| formula | symmetry | case | observed | method | remark | result |
|---|---|---|---|---|---|---|
| ordered Mg0.5Cd0.5 | No. 156 | +3% biaxial strain in the (0001) plane | - | DFT (PBE) | doubtful: the k-mesh, or the interpolation on it, may be too coarse | DOS near E_F (about ±0.2 eV) 0.417 states/eV per atom |
| ZrTe2 | P63/mmc | - | ZrTe2 (P-3m1): density = 6.38 g/cm³ | PBE+D3(BJ) | - | density 6.504 g/cc; mean nearest-neighbour distance 2.906 angstrom; lattice parameter a 3.862 angstrom; c-axis lattice parameter 13.69 angstrom; smallest separation between any zirconium atom and another atom 2.906 angstrom |
| HfZrVRe3 | P63mc | -1.5% biaxial strain in the (0001) plane | - | DFT-LDA | - | DOS near E_F (about ±0.4 eV) 0.827 states/eV per atom |
| Janus SnSSe | - | - | - | PBE+D3(BJ) | doubtful | relative permittivity ε_r (electronic contribution, averaged over directions) 10.19 |
| Hg2BaSi2S7 | No. 7 | - | - | DFT (PBEsol) | - | average distance from the S site to its first coordination shell 2.201 angstrom |
| HgInAsS3 | No. 9 | -0.75% biaxial strain in the (001) plane | - | DFT (PBE) | - | longest As bond length in the first coordination shell 2.351 angstrom; strain perpendicular to the (001) plane 1.090 % |
| Al4P3As | Pm | - | - | GFN1-xTB (tight binding) | without LO-TO splitting | highest optical phonon frequency at Γ 394 1/cm |
| ordered Ge0.2Sn0.8Se0.2Te0.8 | No. 107 | - | - | PET-MAD-S 1.6 (machine-learned potential) | - | cell volume per atom 30.7 Å^3/atom |
| ordered Ga0.5Al0.5As | No. 115 | -3% biaxial strain in the (001) plane | - | PET-OMAD-S (machine-learned potential) | - | E_strained − E_unstrained 13.28 meV per atom; avg. in-plane stress (+ = tension) -3.221 GPa |
| wurtzite Si0.5Ge0.5 | No. 186 | +3% biaxial strain in the (0001) plane, other dimensions held | - | DFT (PBEsol) | - | E_strained − E_unstrained 22.92 meV per atom; avg. in-plane stress (+ = tension) 5.414 GPa |
| GeGa2Se2Te2 | I-4m2 | - | - | SCAN | - | DOS near E_F (about ±0.2 eV) 0.371 states/eV per atom |
| ordered Sn0.5Si0.5O2 | No. 65 | - | - | SevenNet-l3i5+D3(BJ) (machine-learned potential) | without LO-TO splitting | highest optical phonon frequency at Γ 822 1/cm |
| Mg2AsBr | No. 166 | - | - | PET-OMAD-S (machine-learned potential) | - | cell volume per atom 22.4 Å^3/atom |
| GaGdCa2As3 | No. 62 | - | - | PBE+U | - | lattice parameter a 12.78 angstrom; lattice parameter b 4.195 angstrom; c-axis lattice parameter 13.13 angstrom |
| ordered SrHf0.5Ti0.5O3 | No. 123 | at 12 GPa | - | mBJ | doubtful | directionally averaged hole effective mass (harmonic mean) 1.396 m₀ |
| titanium disulphide (TiS2) | - | 2D slab | - | DFT (PBE) | - | in-plane ⟨Y_2D⟩ 70.39 N/m |
| Pd3Ti3GeSi2 | No. 189 | - | - | PET-OMat-S (machine-learned potential) | - | enthalpy of formation -0.75 eV atom⁻¹ |
| ordered MoS0.5Se1.5 | No. 44 | -1% biaxial strain in the (010) plane | - | GFN1-xTB (tight binding) | doubtful: it relaxed to a cell whose proportions differ from the given one's by over 8% | computed E_g (direct) 1.082 eV |
| TaBiBa2O6 | No. 87 | +2.4% uniaxial strain along [001] | - | PET-OMAD-S (machine-learned potential) | without LO-TO splitting | highest optical phonon frequency at Γ 737 1/cm |
| NaBiCl4 | - | sheet | - | HSE06@PBE | - | computed E_gap 3.78 eV |
| RuLaBa2O6 | No. 2 | at 5 GPa | RuLaBa2O6 (P-1) at ambient pressure: volume = 15.59 Å³/atom (diffraction) | DFT (PBE) | - | cell volume per atom 15.4 Å^3/atom |
| V5B2Si | No. 140 | +2% biaxial strain in the (001) plane, other dimensions held | - | DFT (r2SCAN) | - | DOS near E_F (about ±0.4 eV) 0.457 states/eV per atom; E_strained − E_unstrained 15.99 meV per atom; avg. in-plane stress (+ = tension) 11.08 GPa |
| In5Pb3 | No. 21 | - | - | DFT (r2SCAN) | - | DOS near E_F (about ±0.2 eV) 0.477 states/eV per atom |
| Ge2Mn3O8 | No. 14 | - | - | DFT (r2SCAN) | - | computed gap between occupied and unoccupied bands at the sampled k-points (may overestimate the band gap, reported as 0 below 0.1 eV) 0.68 eV |
| NaO3Cl | No. 11 | - | - | DFT (PBE) | - | electron effective mass 2.51 m₀ |
| LiCuBr2 | P-4m2 | -0.75% biaxial strain in the (001) plane | - | PET-MAD-S 1.6+D3(BJ) (machine-learned potential) | - | cell volume per atom 22.3 Å^3/atom |
| LiCoF4 | P21/c | - | - | DFT (PBEsol) | not the ground state | magnetic moment 0.67 μB/atom |
| bismuth oxyselenide (Bi2O2Se) | No. 139 | +1.5% uniaxial strain along [001] | - | GW (G0W0@PBE) | - | computed E_g (direct) 1.863 eV |
| BiInGa2O6 | R-3 | R-3 order with 100% unlike pairs | - | DFT (PBE) | - | electron effective mass 0.74 m₀ |
| HgP2 | No. 14 | - | - | PBE+D3 | - | computed E_gap 0.25 eV |
| In3GaAl2N6 | Cm | +2% biaxial strain in the (100) plane | - | HSE06@PBE | - | computed E_g (direct) 1.727 eV |
| MnRuCl6 | - | 2D slab | - | AM05 | doubtful | IP 5.89 eV |